Simulation summary

AgI (P6$_{3}$mc, #186) by optB86b-vdW => volume 32 Å^3/atom; vs experiment: AgI (P6mm): volume = 34.45 Å³/atom (diffraction)
CdInSbTe (R3m, #160), non-spin-polarized by r2SCAN => volume 36 Å^3/atom